DFT results

Cu₂HgBrCl₂I in P1
functional: DFT-HSE06
volume: 29 Å³/atom

ZnRuGa in Cmcm
functional: DFT-HSE06
remark: without LO-TO splitting
top optical phonon: 261 cm-1

ZnGaAlSO3 in P1
functional: PBEsol+D3(BJ)
remark: doubtful: it includes the strain energy of another functional's geometry
energy of formation: -1.8 eV/atom

TaW3CN3 in P3m1
functional: DFT-HSE06
calculated band gap: 0.0 eV

ZrGa2-type TiAl₂, -3% isotropic strain within the (100) plane
functional: DFT-r2SCAN
lattice constant a: 3.988 Å
lattice constant b: 11.71 Å
lattice constant c: 3.871 Å
density: 3.741 g/cm³
mean distance to the nearest neighbour: 2.684 Å
shortest distance from Al to its first shell of neighbours: 2.665 Å
lab value: TiAl2 (Cmmm): a = 3.959, b = 12.094 Å (diffraction, on the paper's own axes); unstrained TiAl2 (I41/amd): density = 3.512 g/cm³ (X-ray density)

Sc2C in Pnnm
functional: MACE-MPA-0 (machine-learned potential)
remark: doubtful
energy relative to the R-3m structure: 79.21 meV/atom

BeZn₂CdTe₄ in P4̄2m
functional: DFT-PBEsol
remark: without LO-TO splitting
top optical phonon: 418 cm-1

Mg3Pd6AgAu2 in C2/m
functional: DFT-r2SCAN
energy of formation: -0.5 eV/atom